Simulation summary

Sc3NSe3 (space group P-62m, hexagonal), C substituting for N (CN), doped with 16.7% carbon
functional: PBE+D3(BJ)
unit-cell edge length a: 6.650 angstrom
c: 3.560 angstrom
average distance from the dopant site to its 3 nearest neighbors: 2.025 angstrom
volume change per atom: -0.163 %

TiNbTaN3 (space group P-6m2, hexagonal)
functional: DFT-PBE
unit-cell edge length a: 2.968 angstrom
c: 16.33 angstrom

SiGe (space group P-3m1)
functional: DFT-PBE
unit-cell edge length a: 3.942 angstrom
c: 19.53 angstrom

AuPt3Sr4As4 (space group Pmm2, orthorhombic)
functional: DFT-PBE
unit-cell edge length a: 4.337 angstrom
b: 9.041 angstrom
c: 7.535 angstrom

ZrTi2N3 (space group I4/mmm)
functional: DFT-PBEsol
unit-cell edge length a: 3.077 angstrom
c: 13.01 angstrom

GaAl2P2As (space group P3m1, trigonal)
functional: DFT-PBE
unit-cell edge length a: 3.947 angstrom
c: 9.668 angstrom
calculated density: 3.317 g/cm^3
mean nearest-neighbour distance: 2.401 angstrom
minimum interatomic distance: 2.388 angstrom

alpha-HGaO2
functional: DFT-PBEsol
unit-cell edge length a: 9.790 angstrom
b: 2.971 angstrom
c: 4.469 angstrom
calculated density: 5.250 g/cm^3
mean nearest-neighbour distance: 1.384 angstrom
minimum interatomic distance: 1.033 angstrom
measured: a = 9.791, b = 2.973, c = 4.517 Å (293 K, diffraction, on the paper's own axes), density = 5.2 g/cm³ (orthorhombic)

GeSiN2O (space group Cm, monoclinic)
functional: DFT-PBE
unit-cell edge length a: 5.673 angstrom
b: 9.167 angstrom
c: 5.034 angstrom
calculated density: 3.672 g/cm^3
mean nearest-neighbour distance: 1.721 angstrom
conventional unit cell angle β: 90.52 degrees

ordered MoS0.5Se1.5 (space group P3m1, trigonal), As substituting for S (AsS), substitution level 1/4
functional: r2SCAN+D3(BJ)
unit-cell edge length a: 3.288 angstrom
c: 12.67 angstrom
average distance from the dopant site to its 3 nearest neighbors: 2.521 angstrom
volume change per atom: -0.180 %

ordered W0.5Mo0.5SiC2 (space group P3m1, trigonal), Ga substituting for Si (GaSi) (site 1 of 2), substitution level 1/8
functional: DFT (r2SCAN)
unit-cell edge length a: 3.118 angstrom
c: 11.03 angstrom
average distance from the dopant site to its 4 nearest neighbors: 2.016 angstrom
volume change per atom: 1.043 %

double perovskite MoMnBa2O6 (space group Fm-3m, cubic), Rb substituting for Ba (RbBa), doped with 12.5% rubidium
functional: DFT (r2SCAN)
unit-cell edge length a: 8.140 angstrom
average distance from the dopant site to its 12 nearest neighbors: 2.924 angstrom
volume change per atom: -1.700 %

Y2Sc3N5 (space group C2/m)
functional: DFT-PBEsol
unit-cell edge length a: 10.33 angstrom
b: 4.655 angstrom
c: 7.316 angstrom
conventional unit cell angle β: 134.8 degrees

zinc-blende GaAs, Ge substituting for As (GeAs), substitution level 1/16
functional: DFT-PBEsol
unit-cell edge length a: 5.691 angstrom
average distance from the dopant site to its 4 nearest neighbors: 2.426 angstrom
volume change per atom: 0.068 %

HfTe2 (space group P-3m1, trigonal)
functional: PBE+D3(BJ)
unit-cell edge length a: 3.884 angstrom
c: 6.552 angstrom
measured: a = 3.95, c = 6.69 Å (1T)

ZrO2 (space group P42/nmc)
functional: DFT-PBEsol
unit-cell edge length a: 3.584 angstrom
c: 5.177 angstrom
calculated density: 6.152 g/cm^3
mean nearest-neighbour distance: 2.074 angstrom
average distance d_avg from Zr to the 4 nearest atoms: 2.074 angstrom
measured: a = 3.599, c = 5.159 Å (powder X-ray diffraction), density = 6.1 g/cm³ (tetragonal, high-temperature form)

HfMo2 (space group Fd-3m), Sc substituting for Hf, 25% Sc
functional: DFT (r2SCAN)
unit-cell edge length a: 7.553 angstrom
average distance from the dopant site to its 16 nearest neighbors: 3.169 angstrom
volume change per atom: 0.159 %

HgSe, (110) film, about 9 Å thick
functional: DFT-PBEsol
unit-cell edge length a: 4.346 angstrom
b: 6.146 angstrom
mean nearest-neighbour distance: 2.594 angstrom
distance between the outermost atomic planes: 6.953 angstrom

ordered Ga0.125Al0.875P (space group Pm, monoclinic)
functional: DFT (r2SCAN)
unit-cell edge length a: 6.353 angstrom
b: 7.727 angstrom
c: 6.692 angstrom

1T-TiSe2, As substituting for Se (AsSe), doped with 25% arsenic
functional: r2SCAN+D3(BJ)
unit-cell edge length a: 3.470 angstrom
c: 5.992 angstrom
average distance from the dopant site to its 3 nearest neighbors: 2.614 angstrom
volume change per atom: -4.322 %

Ti2CN (space group P4/mmm, tetragonal)
functional: DFT-PBEsol
unit-cell edge length a: 3.003 angstrom
c: 4.251 angstrom
calculated density: 5.275 g/cm^3
mean nearest-neighbour distance: 2.123 angstrom
minimum interatomic distance: 2.123 angstrom

ordered Ge0.5Si2.5N4 (space group Pm, monoclinic), C substituting for N (CN) (site 6 of 8), substitution level 1/24
functional: DFT-PBE
unit-cell edge length a: 7.723 angstrom
b: 2.968 angstrom
c: 7.774 angstrom
average distance from the dopant site to its 3 nearest neighbors: 1.834 angstrom
volume change per atom: 0.882 %

Sn5Ba (space group P6/mmm, hexagonal), Ge substituting for Sn (GeSn) (4-fold site), doped with 6.67% germanium
functional: DFT-PBEsol
unit-cell edge length a: 5.324 angstrom
c: 7.028 angstrom
average distance from the dopant site to its 4 nearest neighbors: 2.913 angstrom
volume change per atom: -1.266 %

CoSi2, (110) slab, ~10 Å thick
functional: DFT-PBEsol
unit-cell edge length a: 3.810 angstrom
b: 5.078 angstrom
mean nearest-neighbour distance: 2.270 angstrom
distance between the outermost atomic planes: 7.843 angstrom

ordered Hf0.6Zr0.4S0.6Se1.4 (space group P3m1, trigonal), Cl substituting for S (ClS) (site 3 of 3), substitution level 1/9
functional: r2SCAN+D3(BJ)
unit-cell edge length a: 3.723 angstrom
c: 30.51 angstrom
average distance from the dopant site to its 3 nearest neighbors: 2.718 angstrom
volume change per atom: -0.143 %